Th2SbN2 [I4/mmm, No. 139] | r2SCAN+rVV10 | formation enthalpy: -1.78 eV per atom
Pt3P2 [R-3m, No. 166] | r2SCAN meta-GGA | crystal density: 12.29 g cm⁻³ | crystal binding energy relative to isolated atoms: 5.01 eV per atom | density of states at the Fermi energy: 0.604 per eV per atom
Pd6InPo [P4/mmm] | r2SCAN meta-GGA | net magnetization: 0.00 Bohr magnetons per atom
Ba2CdAs2 [I4/mmm] | r2SCAN meta-GGA | net magnetization: 0.00 Bohr magnetons per atom
Rh(111) with a lattice strain of +2% | Our DFT code (PBE) | d-band centre (εd): -1.90 eV | energy of the most favorable exchange with the second layer: 0.00 eV | η_ORR: 1.38 V | overpotential η of hydrogen evolution: 0.35 V | electrochemical dissolution potential: 0.76 V
KAgCa2Cl6 [Pmc2_1, No. 26] | r2SCAN+rVV10 | theoretical minimum direct band gap: 4.14 eV
ZnTe doped to 10^16.8 cm⁻³ with phosphorus, grown at 750 °C in 10^0 bar of hydrogen with the anion chemical potential a fraction 0.5 of the way from the anion-poor to the anion-rich limit, and subsequently annealed at 400 °C | VASP (PBEsol with hybrid band edges) (remark: in holes, at the solubility limit) | common logarithm of the doping limit per cubic centimetre: 18.39
CsKMg2Cl6 [P-6m2] | r2SCAN+rVV10 | formation enthalpy: -2.30 eV per atom
GaInAs2 on AlGa3As2Sb2 at +0% strain, cation first | DFT (PBEsol) | magnitude of the lattice strain in the barrier layer: 0.343 %
H/Si3/H with an electron density of 1.5×10¹³ cm⁻² under 1.2% tensile strain | Our DFT code (LDA, rigid bands) | Stark-induced change in the band gap: -13 meV
LuZrSb [I4/mmm, No. 139] | r2SCAN meta-GGA (remark: the magnetic order is undecided) | maximum local magnetic moment: 0.03 μB | μ_0M_s: 0.02 T | absolute value of the spin polarization at EF: 11 % | energy by which FM order is favored over the best competing order: 0.0 meV per magnetic atom
Na3Sc2(PO4)3 [C2/c, No. 15] | r2SCAN meta-GGA | V/N: 12.7 Å3/atom [expt.: Na3Sc2(PO4)3 (Cc): volume = 13.03 Å³/atom (diffraction)]
HfO2: monoclinic HfO2 with 2 N and 1 O added, structure 9dea68 | Our DFT code (PBEsol) | net change in energy since the start: 0.34 eV
NiRhGe(11-21) slab [P-62m, No. 189] | r2SCAN meta-GGA | CH4 adsorption energy ΔE_ads in the molecular state from r2SCAN: -0.23 eV
La [P6/mmm], (21-30) surface | DFT (PBE) | specific surface energy: 0.80 J/m2
SrY2O4 [Fd-3m, No. 227] | r2SCAN meta-GGA | V/N: 16.7 Å3/atom [expt.: SrY2O4 (Pnma): volume = 14.58 Å³/atom (diffraction)]
ilmenite-type ZnSnO3 | r2SCAN+rVV10 | crystal density: 6.83 g cm⁻³ | energy relative to competing phases: 47 meV atom⁻¹ | crystal binding energy relative to isolated atoms: 4.53 eV per atom
GeSi:Ga (50% Si, N_Ga = 10^19.6 cm⁻³, T_growth = 900 °C) | VASP (PBEsol with hybrid band edges) (remark: in holes, at the solubility limit) | common logarithm of the doping limit per cubic centimetre: 20.23
Mg2PtZn(100) slab [Fm-3m, No. 225] | RPBE | DFT-RPBE adsorption energy E_ads of H: -0.33 eV | E_ads of CO (RPBE): -0.23 eV | energy of adsorption of H minus that of CO using the Hammer–Hansen–Nørskov revised PBE (RPBE) functional: -0.10 eV
LaNiIn4(010) slab [Cmcm, No. 63], alternate slab termination, spin-restricted | r2SCAN meta-GGA | specific surface energy: 0.92 J/m2
NaLaVO4 [P4/nmm, No. 129] | r2SCAN meta-GGA | net magnetization: 0.00 Bohr magnetons per atom
MgNi2Sb [Fm-3m, No. 225] | r2SCAN+rVV10 | net magnetization: 0.00 Bohr magnetons per atom
Sr2MnIrSi2 [P-4m2] | r2SCAN, with faces that a learned potential relaxed and DFT didn't | E_f (5 nm NP, from slabs relaxed by MLIP, not DFT): -0.442 eV per atom
CaLa4H14 [I4/m] | r2SCAN meta-GGA | V/N: 11.1 Å3/atom